{"compound": "Hf8Si8PSe3S4", "space_group": "P4mm", "method": "r²SCAN", "mean surface energy of the equilibrium shape [J/m²]": 0.71, "share of the equilibrium shape on its main form of face [%]": 65, "flatness of the equilibrium shape": 4.05, "elongation of the equilibrium shape": 1, "sphericity of the equilibrium shape": 0.68, "formation energy of a 5 nm particle [eV per atom]": -1.013}
{"compound": "Pb2Ac2O7", "space_group": "Imma", "method": "HSE06", "calculated band gap [eV]": 1.40}
{"compound": "GaAl3Ge4As4O24", "space_group": "Pmm2", "method": "DD-r2SCANH with spin-orbit coupling", "calculated band gap [eV]": 5.10}
{"compound": "TlAuSe", "space_group": "Cmcm", "system": "(021) slab", "method": "r²SCAN", "surface energy [J/m2]": 0.20}
{"compound": "ScAg3Hg2", "space_group": "P-62m", "method": "r²SCAN", "volume [Å³/atom]": 19.1}
{"compound": "LiGdSiO4", "space_group": "P4122", "method": "r²SCAN", "volume [Å³/atom]": 11.4}
{"compound": "Sc4InN3", "space_group": "P63/mmc", "method": "r²SCAN", "volume [Å³/atom]": 14.2}
{"compound": "CuAmO2", "space_group": "R-3m", "method": "r²SCAN", "volume [Å³/atom]": 16.8}
{"compound": "NaRh3GeO8", "space_group": "R-3m", "method": "r²SCAN", "largest atomic moment [μB]": 0.24, "magnetisation [T]": 0.00, "lead of parallel spins over the best other order [meV per magnetic atom]": -15}
{"compound": "Ti2Pb2C", "space_group": "R-3m", "method": "r²SCAN", "volume [Å³/atom]": 19.5}
{"compound": "Pd6Hg2Sb", "space_group": "Cmmm", "method": "r²SCAN", "formation energy [eV/atom]": -0.30}
{"compound": "YScCu5Be2Al3", "space_group": "C2", "method": "r²SCAN", "net magnetic moment [μB/atom]": 0.00}
{"compound": "PaSiSe", "space_group": "Pnma", "method": "r²SCAN", "volume [Å³/atom]": 22.4}
{"compound": "Cu5Au4Si", "space_group": "Cmmm", "system": "(010) slab, slab: large", "method": "the study of adsorption in BEEF-vdW (on RPBE's structures)", "spread of the adsorption energy of H over BEEF-vdW's ensemble [eV]": 0.13, "spread of the adsorption energy of O over BEEF-vdW's ensemble [eV]": 0.23, "spread of the adsorption energy of H less that of O over BEEF-vdW's ensemble [eV]": 0.14}
{"compound": "Mg6PtO8", "space_group": "Cmcm", "method": "HSE06", "calculated least direct gap [eV]": 4.46, "density [g/cm³]": 5.19, "energy above competing phases [meV/atom]": 15}
{"compound": "ordered GeTe0.5Se0.5", "space_group": "R-3m", "expt.": "GeTe0.5Se0.5 (alloy, R3m): bulk modulus 43 GPa (synchrotron powder XRD in a diamond anvil cell)", "method": "r2SCAN+rVV10", "bulk modulus [GPa]": 59}
{"compound": "HfSnN2", "space_group": "P-3m1", "system": "no spin", "method": "HSE06", "volume [Å³/atom]": 15.7}
{"compound": "hcp iron", "expt.": "Fe (α, bcc): saturation moment per atom 2.2 μB (low temperature)", "method": "r²SCAN", "net magnetic moment [μB/atom]": 2.77}
{"compound": "NiPSe", "space_group": "P213", "system": "(210) slab, no spin", "method": "r²SCAN", "surface energy [J/m2]": 0.57}
{"compound": "NiCu2Be2", "space_group": "P4/mbm", "system": "(310) slab", "method": "r²SCAN", "adsorption energy of H by r2SCAN [eV]": -0.73, "adsorption energy of CH3 by r2SCAN [eV]": 0.51, "adsorption energy of H less that of CH3 by r2SCAN [eV]": -1.24}
{"compound": "ZrTc", "space_group": "Pm-3m", "system": "(111) slab", "method": "r²SCAN", "work function [eV]": 3.79}
{"compound": "PbCd2Br6", "space_group": "R-3m", "method": "HSE06", "calculated band gap [eV]": 3.34}
{"compound": "BaBr2F8", "space_group": "I-4", "method": "DD-r2SCANH with spin-orbit coupling", "excess of the least direct gap over the band gap by DD-r2SCANH [eV]": 0.03}
{"compound": "Fe6GeTe3", "space_group": "P63/m", "method": "a learned potential, on slabs that it relaxed and DFT didn't", "mean surface energy of the equilibrium shape, from slabs that a learned potential relaxed and DFT didn't [J/m²]": 0.67, "share of the equilibrium shape on its main form of face, from slabs that a learned potential relaxed and DFT didn't [%]": 64, "flatness of the equilibrium shape, from slabs that a learned potential relaxed and DFT didn't": 1, "elongation of the equilibrium shape, from slabs that a learned potential relaxed and DFT didn't": 1.67, "sphericity of the equilibrium shape, from slabs that a learned potential relaxed and DFT didn't": 0.90}
{"compound": "Na4Ni5Nb2O12", "space_group": "P2", "method": "r2SCAN+U", "largest atomic moment [μB]": 1.70, "magnetisation [T]": 0.00, "lead of parallel spins over the best other order [meV per magnetic atom]": -14}
{"compound": "ScNb2AlB4", "space_group": "P63/mmc", "method": "r²SCAN", "shear modulus [GPa]": 178, "Young's modulus [GPa]": 412}
{"compound": "Ti2Ru2Pt2Al", "space_group": "I4/mmm", "method": "a learned potential, on a structure that the potential relaxed and DFT didn't", "volume by a learned potential, on a structure that it relaxed and DFT didn't [Å³ per atom]": 14.42, "formation energy by a learned potential, on a structure that it relaxed and DFT didn't [eV per atom]": -0.785, "energy above rivals by a learned potential, on a structure that it relaxed and DFT didn't [meV per atom]": 74}
{"compound": "Cu6ZnO8", "space_group": "Fm-3m", "method": "r²SCAN", "volume [Å³/atom]": 12.2}
{"compound": "Sn5As6", "space_group": "R3m", "method": "r²SCAN", "volume [Å³/atom]": 25.2}
{"compound": "RbAgIn2O4", "space_group": "P-3m1", "method": "r²SCAN", "calculated band gap [eV]": 1.31}
{"compound": "Cd4Zn4S7", "space_group": "F-43m", "method": "r²SCAN", "bulk modulus [GPa]": 60}
{"compound": "tantalum diselenide", "space_group": "Ama2", "expt.": "TaSe2 (P63/mmc): volume 21.58 Å³/atom (diffraction)", "method": "r2SCAN+rVV10", "volume [Å³/atom]": 23.2}